First-principles data

Na2O3Ti [C2/m] by HSE06 -> theoretical least direct gap 5.02 eV, density 3.60 g/cm³, energy above competing phases 32 meV/atom [expt.: Na2O3Ti (phase not stated): density 3.19 g/cm³]
S2SbTl [C2/c] by HSE06 -> theoretical least direct gap 1.82 eV [expt.: S2SbTl (P-1): smallest direct gap 1.69 eV (300 K, reflectivity)]
KGe2N3 [Cmc21] by HSE06 -> theoretical least direct gap 3.29 eV, density 4.82 g/cm³
cubic BH4K [F-43m] by HSE06 -> theoretical least direct gap 7.71 eV
AgBr2K [R-3m] by HSE06 -> theoretical least direct gap 3.79 eV
GaO8RbSe2 [P321] by HSE06 -> theoretical least direct gap 4.86 eV
W(PO4)N [P4mm] by r2SCAN -> theoretical least direct gap 2.46 eV
ZnAu2O4 [C2/c] by r2SCAN -> theoretical least direct gap 1.75 eV
BaBrI3 [P21] by r2SCAN+rVV10 -> theoretical least direct gap 1.89 eV
SnGeF4 [P21] by HSE06 -> theoretical least direct gap 5.17 eV
BBe2CuS4 [P-421m] by HSE06 -> theoretical least direct gap 3.43 eV
As2GeRb2 [Ibam] by r2SCAN+rVV10 -> theoretical least direct gap 1.44 eV
F6LuNa3 [R3] by HSE06 -> theoretical least direct gap 8.69 eV
AgAuCl4 [C2/c] by HSE06 -> theoretical least direct gap 1.98 eV
CdZn(SeCN)4 [I-4] by HSE06 -> theoretical least direct gap 4.44 eV
F5Hg2OTa [P1] by HSE06 -> theoretical least direct gap 4.33 eV
CaO3Ti [P4/mbm] by HSE06 -> theoretical least direct gap 3.68 eV [expt.: CaO3Ti (orthorhombic perovskite, Pnma): smallest direct gap 3.5 eV (Gamma-Gamma, approximate)]
O2Zr [P-43m] by HSE06 -> theoretical least direct gap 5.82 eV [expt.: O2Zr (monoclinic, P21/c): smallest direct gap 5.3 eV (electron energy loss spectroscopy)]
3R-AgCoO2 by r2SCAN+U -> theoretical least direct gap 2.39 eV
RbAuF4 [I4/mcm] by r2SCAN -> theoretical least direct gap 3.05 eV
Li2Pb2Te3 [R-3m] by HSE06 -> theoretical least direct gap 1.49 eV
CoAlV2O8 [Cm] by HSE06 -> theoretical least direct gap 2.99 eV
HgN2Se2Th2 [P42/nmc] by HSE06 -> theoretical least direct gap 1.75 eV, density 9.14 g/cm³, energy above competing phases 27 meV/atom
MgTiN2 [Cm] by r2SCAN -> theoretical least direct gap 1.76 eV
O2Pd [Pnnm] by HSE06 -> theoretical least direct gap 1.88 eV
ScSI [Pmmn] by HSE06 -> theoretical least direct gap 2.62 eV
Cl8MgO6Tb6 [P-3m1] by r2SCAN (remark: 4f levels left out) -> theoretical least direct gap 5.14 eV
orthorhombic LaLuO3 by HSE06 -> theoretical least direct gap 6.36 eV [expt.: optical gap 5.6 eV (at an unstated temperature, on a single crystal)]
BaN4SrTi2 [P4mm] by HSE06 -> theoretical least direct gap 1.98 eV
Rb3PdC2F [P4/mmm] by HSE06 -> theoretical least direct gap 1.97 eV
Cl2Sn [Fm-3m] by r2SCAN+rVV10 -> theoretical least direct gap 3.90 eV [expt.: Cl2Sn (Pnma): band gap 3.9 eV]
BaBr6Pd [P312] by rev-vdW-DF2 -> theoretical least direct gap 1.05 eV